- CaZn2Sb2 (P-3m1), -1% biaxial strain in the (0001) plane: PBEsol average volume per atom 24.4 Å^3/atom [experiment: unstrained CaZn2Sb2 (P-3m1): volume 25.50 Å³/atom (diffraction)]